Calculated properties

formula, space group, theory, remark, average volume per atom [Å³ per atom], observed
Sc6Mn3Al2GaC3, C2/m, r2SCAN meta-GGA, -, 15.2, -
barium strontium rhodium hydride BaSrRhH₅, Imm2, HSE06 hybrid DFT, -, 15.0, -
Pt4Zn2InGa, Amm2, PET-OMAD-S (machine-learned potential), -, 15.0, -
palladium thallium fluoride PdTl₂F₆, Fm3̄m, GGA-PBEsol, -, 17.2, -
ReSeTe, F4̄3m, r2SCAN meta-GGA, -, 22.7, -
SrPtAl₆ intermetallic, P4/mmm, PET-MAD-S 1.6 (machine-learned potential), -, 20.0, -
Cs₄Ag₂PAs, Amm2, MACE-MPA-0 (machine-learned potential), -, 36.5, -
MgScZn₃ intermetallic, Cmcm, r²SCAN+rVV10, -, 17.2, -
YScCu2O4, P-3m1, r2SCAN meta-GGA, -, 14.0, -
ScNi₂Pt₃ intermetallic, Cmmm, MACE-MPA-0 (machine-learned potential), -, 15.8, -
NiAuIn₄ intermetallic, P4/mmm, GGA-PBEsol, -, 21.1, -
Sc₅Co₄Pd intermetallic, P4/mmm, MACE-MPA-0 (machine-learned potential), -, 15.8, -
Ni₈BC₃, P422, r2SCAN meta-GGA, -, 8.5, -
CdSbO₃, R3, TM, -, 13.5, -
Pt₅Ag₄ intermetallic, I4/mmm, EAM (force field), -, 15.3, -
KNaNb₂O₆ (potassium sodium niobate), P4/mmm, SevenNet-0 (machine-learned potential), -, 13.1, -
Zr2TiCo3Cu6, Fmmm, EAM (force field), doubtful: it relaxed to a cell whose proportions differ from the given one's by over 8%, 13.3, -
Ca₂Pd₂Au₃ intermetallic, C2/m, PET-OMat-S (machine-learned potential), -, 20.8, -
Mg2Ga2Te2Se3, C2/m, rev-vdW-DF2, -, 26.0, -
PuAs (plutonium arsenide), Fm3̄m, SevenNet-0 (machine-learned potential), -, 25.0, -
K2LiRhH6, Fm-3m, mBEEF, -, 12.3, -
LiF₂H, R3̄m, vdW-DF2, -, 9.0, -
Zn₂SnSiN₄, Pmn2₁, r2SCAN meta-GGA, -, 11.7, -
cesium copper oxide CsCuO, I4/mmm, GGA-PBEsol, -, 23.7, CsCuO (Ama2): volume = 25.60 Å³/atom (diffraction)
lanthanum lead oxide La₂PbO₅, Pbam, r2SCAN meta-GGA, -, 14.2, -
BaSrPt2Te2, Imm2, PET-MAD-S 1.6+D3(BJ) (machine-learned potential), -, 27.5, -
titanium dioxide-II, -, rigid-ion Morse (force field), -, 10.4, TiO2 (P42/mnm): volume = 10.41 Å³/atom (diffraction)
Sn₆Ge₂TeSe₇, I4/mmm, PET-OMAD-S (machine-learned potential), -, 25.7, -
Nb₂MoGa₂ intermetallic, P4/mbm, PET-MAD-S 1.6 (machine-learned potential), -, 16.2, -
Zn₃BN₃, P4/mmm, r2SCAN meta-GGA, -, 10.4, -
TaVGa intermetallic, Imma, HSE06 hybrid DFT, -, 15.1, -
Sn6CuAg5, R-3, HSE06 hybrid DFT, -, 22.7, -